First-principles data

HSE06 gives NaAuS2 [#63] a volume per atom of 26.1 A^3/atom. PBEsol predicts that W2Mo2CrN5 [#156] (P3m1 order with 9% unlike pairs) has a volume per atom of 9.6 A^3/atom. r2SCAN predicts that SrPdNiSi5 [#44] has a volume per atom of 16.5 A^3/atom. LDA predicts that TaCrIrNi [#47] has a volume per atom of 12.9 A^3/atom. PET-MAD-S 1.6 (machine-learned potential) predicts that zinc telluride (ZnTe) [#181] has a volume per atom of 26.0 A^3/atom. Experiment gives ZnTe (F-43m) a volume of 28.22 Å³/atom (diffraction). r2SCAN predicts that indium nitride (InN) has a volume per atom of 15.6 A^3/atom. When InN (P63mc) is measured, the volume is 15.39 Å³/atom (diffraction). LDA gives CoWAs2 [#194] a volume per atom of 14.5 A^3/atom. LDA gives Ag4Sn [#166] a volume per atom of 17.8 A^3/atom. MACE-MPA-0 (machine-learned potential) predicts that IrCo5Ni4 [#156] (at 7.5 GPa) has a volume per atom of 11.1 A^3/atom. optB88-vdW predicts that TaPt [Pmma] has a volume per atom of 16.5 A^3/atom. PET-OMat-S (machine-learned potential) predicts that Ba8Sn3GeP8 [#1] (-2.4% biaxial strain in the (001) plane) has a volume per atom of 31.2 A^3/atom. PBEsol predicts that V5Se4 [#87] has a volume per atom of 15.4 A^3/atom. PBEsol predicts that orthorhombic KCNS has a volume per atom of 20.5 A^3/atom. Measurements on it find a volume of 20.93 Å³/atom (diffraction). r2SCAN gives Pd2Ni12CuAg [Cmmm] a volume per atom of 11.7 A^3/atom. PBEsol predicts that TaNbAgCo3 [R3m] has a volume per atom of 13.5 A^3/atom. PBEsol predicts that Ca2Au2Cu3 [#12] (+1.2% uniaxial strain along [001]) has a volume per atom of 18.5 A^3/atom. PBEsol predicts that Ta2MoWSi2C6 [#8] (+1.2% biaxial strain in the (001) plane) has a volume per atom of 12.4 A^3/atom. PET-OMAD-S+D3(BJ) (machine-learned potential) predicts that Na2PtS2 [#71] (-0.8% uniaxial strain along [010]) has a volume per atom of 18.4 A^3/atom. PBEsol predicts that Ba2MnZn2As2O2 [#139] (spins ferromagnetic) has a volume per atom of 18.5 A^3/atom. PBEsol predicts that AgBC4PN3 [#160] (+2.4% uniaxial strain along [11-20]) has a volume per atom of 20.0 A^3/atom. SCAN predicts that niobium monosulfide (NbS) [#187] has a volume per atom of 15.8 A^3/atom. As measured, NbS (P-6m2) has a volume of 15.55 Å³/atom (diffraction). r2SCAN gives Fe3N2 [I4/mmm] (spins alternating (110) planes) a volume per atom of 9.8 A^3/atom. PBEsol predicts that Mg3SnSe2Te2 [#160] (-2.4% biaxial strain in the (11-20) plane) has a volume per atom of 23.8 A^3/atom. PBEsol predicts that TaV2 [#65] (-0.8% uniaxial strain along [100]) has a volume per atom of 14.6 A^3/atom. When unstrained TaV2 (Fd-3m) is measured, the volume is 15.29 Å³/atom (diffraction). HSE12s gives MnCuCoAl [#216] a volume per atom of 13.7 A^3/atom. r2SCAN+rVV10 predicts that TlSbSe [#8] has a volume per atom of 32.1 A^3/atom. LDA gives Co2Pd7 [#162] a volume per atom of 13.5 A^3/atom. r2SCAN gives BaSrIn4O8 [P-31m] a volume per atom of 17.7 A^3/atom. LAK gives TaF3Cl [#221] a volume per atom of 13.5 A^3/atom. MACE-MPA-0 (machine-learned potential) gives MgIrZn2O6 [#146] (at 10 GPa) a volume per atom of 10.2 A^3/atom. MACE-MPA-0 (machine-learned potential) gives LiLaNiSi [#216] a volume per atom of 17.2 A^3/atom. PET-OMat-S (machine-learned potential) predicts that TiPd3Au2 [#65] has a volume per atom of 16.0 A^3/atom.